First-principles data

| formula | symmetry | case | theory | remark | CBM effective mass [m0] | experimental value |
|---|---|---|---|---|---|---|
| ordered Ga0.5Al0.5N | P3m1 | -1% biaxial strain in the (11-20) plane | r2SCAN | - | 0.25 | - |
| hafnon (HfSiO4) | - | at 6 GPa | WC | doubtful | 2.70 | - |
| rock-salt RbH | Fm-3m | - | PBEsol | - | 0.46 | - |
| zinc-blende ZnTe | - | +1% uniaxial strain along [111] | PBEsol | - | 0.08 | unstrained ZnTe (F-43m): electron mass 0.13 m_e |
| Al2PSb | P-4m2 | +0.75% uniaxial strain along [001] | LAK | doubtful | 0.29 | - |
| RbInTe2 | I4/mcm | - | LDA | - | 0.27 | - |
| ordered Cd0.5Zn0.5Se | P-4m2 | - | LDA | - | 0.07 | - |
| NaBr | Fm-3m | on the lattice of NaCl | PBEsol+D3 | - | 0.29 | - |
| 3C-SiC | F-43m | at 3 GPa | LDA | - | 0.29 | SiC (zincblende, F-43m) at ambient pressure: electron mass 0.31 m_e |
| spinel MgRh2O4 | - | - | PBEsol | - | 0.57 | - |
| Na3As-type Na3P | - | - | PBE+D3 | - | 0.09 | - |
| YGaN2 | P3m1 | -2.25% biaxial strain in the (11-20) plane, other dimensions held | mBJ | - | 0.24 | - |